Al2PSb in P3m1, no. 156, pressure: 2 GPa | DFT (PBEsol) (remark: without LO-TO splitting) | highest Γ-point phonon frequency 427 cm⁻¹
AlIr2Nb in P4/mmm, no. 123 | DFT (PBEsol) (remark: without LO-TO splitting) | highest Γ-point phonon frequency 361 cm⁻¹
fluorite-type LuH2 in Fm-3m, +2.25% biaxial strain in the (001) plane, other dimensions held | PET-MAD-S 1.6 (machine-learned potential) (remark: without LO-TO splitting) | highest Γ-point phonon frequency 1200 cm⁻¹; vs experiment: unstrained LuH2 (Fm-3m): highest zone-centre phonon 1200 cm⁻¹ (powder, Raman spectroscopy)
lithium iodide (LiI) in Fm-3m, no. 225, uniaxial strain ε = +2% along [001] | DFT (PBEsol) (remark: without LO-TO splitting) | highest Γ-point phonon frequency 174 cm⁻¹; vs experiment: LiI (Fm-3m): highest zone-centre phonon 144 cm⁻¹ (film, far-infrared transmission)
MoSi2-type PdTi2 in I4/mmm, no. 139, biaxially strained by +1.5% in the (001) plane, cell otherwise fixed | MACE-MPA-0 (machine-learned potential) (remark: without LO-TO splitting) | highest Γ-point phonon frequency 306 cm⁻¹
GaN2Sc in P3m1, no. 156 | DFT (PBEsol) (remark: without LO-TO splitting) | highest Γ-point phonon frequency 617 cm⁻¹
Ga2La in P6/mmm, no. 191 | DFT (PBEsol) (remark: without LO-TO splitting) | highest Γ-point phonon frequency 247 cm⁻¹
delafossite CuAlO2 in R-3m, +1% biaxial strain in the (0001) plane, other dimensions held | rigid-ion Morse (force field) (remark: without LO-TO splitting) | highest Γ-point phonon frequency 929 cm⁻¹; vs experiment: unstrained CuAlO2 (delafossite, R-3m): highest zone-centre phonon 767 cm⁻¹ (powder, Raman spectroscopy)
yttrium arsenide (YAs) in Fm-3m, no. 225, cell parameters taken from ScAs | DFT (PBE) (remark: without LO-TO splitting) | highest Γ-point phonon frequency 247 cm⁻¹
carbon (C) in Fd-3m, no. 227, biaxial ε∥ = -0.8%, (001) plane | DFT (PBEsol) (remark: without LO-TO splitting) | highest Γ-point phonon frequency 1326 cm⁻¹; vs experiment: unstrained C (diamond, Fd-3m): highest zone-centre phonon 1331 cm⁻¹ (Raman)
B2 MgAu in Pm-3m, -2.4% uniaxial strain along [001] | DFT (PBE) (remark: without LO-TO splitting) | highest Γ-point phonon frequency 206 cm⁻¹
B2 AuZn in Pm-3m, no. 221, pressure: 20 GPa | DFT (PBEsol) (remark: without LO-TO splitting) | highest Γ-point phonon frequency 192 cm⁻¹
Ge2MoSi2W in P4mm, no. 99 | r2SCAN meta-GGA (remark: without LO-TO splitting) | highest Γ-point phonon frequency 382 cm⁻¹
LiAsH6 in R-3 | PET-MAD-S 1.6+D3(BJ) (machine-learned potential) (remark: without LO-TO splitting) | highest Γ-point phonon frequency 1895 cm⁻¹
B1 barium sulphide, biaxial ε∥ = -1.5%, (111) plane | DFT (PBEsol) (remark: without LO-TO splitting) | highest Γ-point phonon frequency 154 cm⁻¹; vs experiment: unstrained BaS (Fm-3m): highest zone-centre phonon 150 cm⁻¹ (infrared reflection TO mode)
Ca2N in R-3m, +1.5% biaxial strain in the (0001) plane | revPBE (remark: without LO-TO splitting) | highest Γ-point phonon frequency 377 cm⁻¹